First-principles data

AgInTe2 (R3m, rhombohedral) | r2SCAN | volume: 34.3 Å³ per atom [lab value: AgInTe2 (I-42d): volume = 33.02 Å³/atom (diffraction)]
SiSe2 (I-42d) | PET-OMAD-S (machine-learned potential) | volume: 25.4 Å³ per atom [lab value: SiSe2 (Ibam): volume = 28.28 Å³/atom (diffraction)]
BaLaS2F (P4/nmm, tetragonal), under biaxial strain of -0.5% in the (100) plane | HSE06 | volume: 25.9 Å³ per atom
CsAuZnTeSe (C2/m) | r2SCAN | volume: 32.5 Å³ per atom
TiCoCu (Cmcm) | PBEsol | volume: 12.2 Å³ per atom
LuScInF7 (Amm2) | PBEsol | volume: 15.2 Å³ per atom
Ca2AlVO6 (Fm-3m) | AM05 | volume: 10.3 Å³ per atom
MoSi2-type Ti2Pd | vdW-DF-cx | volume: 15.7 Å³ per atom [lab value: volume = 16.00 Å³/atom (diffraction)]
ordered In0.875Al0.125P (F-43m, cubic) | PBEsol | volume: 24.7 Å³ per atom
ThSi2-type YSi2 (I41/amd), +3% uniaxial strain along [100] | r2SCAN+D3(BJ)-ATM+SOC | volume: 19.0 Å³ per atom [lab value: unstrained YSi2 (P6/mmm): volume = 17.71 Å³/atom (diffraction)]
ZrTa2Rh9 (P-3m1, trigonal), -2% axial strain in the [11-20] direction | r2SCAN | volume: 14.5 Å³ per atom
Co2Pt8ZnCd (I4/mmm, tetragonal) | MACE-MPA-0 (machine-learned potential) | volume: 15.0 Å³ per atom
TaNi2Si2 (I4/mmm, tetragonal) | HSE06 | volume: 12.6 Å³ per atom
V2C (P-31m) | HSE06 | volume: 10.6 Å³ per atom [lab value: V2C (Pbcn): volume = 10.99 Å³/atom (diffraction)]
CaPdGe (P63/mmc) | r2SCAN+SOC | volume: 20.9 Å³ per atom
Ta2Ru2CN3 (Pmm2, orthorhombic) | r2SCAN | volume: 10.3 Å³ per atom
Ta2Pb (I4/mmm) | vdW-DF3-opt1 | volume: 19.6 Å³ per atom
Ag3BiTe4 (I-42m) | HSE06 | volume: 34.1 Å³ per atom
GaAlB2Sb4 (Pmm2, orthorhombic), under biaxial strain of +1% in the (001) plane | PBEsol | volume: 23.3 Å³ per atom
Cd4Al (Immm, orthorhombic) | PBEsol | volume: 20.3 Å³ per atom
SrIrGe2 (R-3m) | r2SCAN | volume: 21.2 Å³ per atom
Pb3SnO6 (R-3), at 1.5 GPa | r2SCAN | volume: 14.2 Å³ per atom
GaAl6BN8 (P-4m2, tetragonal), under biaxial strain of +1% in the (001) plane | PET-OMat-S (machine-learned potential) | volume: 10.2 Å³ per atom
Sr2Pb4Te5S (C2/m) | HSE06 | volume: 34.2 Å³ per atom
TiMo3B4 (Pmm2, orthorhombic) | HSE06 | volume: 10.1 Å³ per atom
In3SnGe2Sb3 (R3) | SevenNet-l3i5 (machine-learned potential) | volume: 28.5 Å³ per atom
YNi3Zn2 (P6/mmm, hexagonal) | r2SCAN+rVV10 | volume: 14.2 Å³ per atom
delafossite YCuO2 (R-3m, rhombohedral), -2% axial strain in the [11-20] direction | r2SCAN | volume: 15.2 Å³ per atom
Cs2CaCd2S4 (C2/m, monoclinic) | r2SCAN | volume: 29.3 Å³ per atom
RbAgGaF6 (C2, monoclinic) | HSE06 | volume: 18.1 Å³ per atom
MgZn6In (P-6m2, hexagonal) | HSE06 | volume: 17.3 Å³ per atom
B2AsSb (R3m, rhombohedral) | PET-OMAD-S (machine-learned potential) | volume: 15.7 Å³ per atom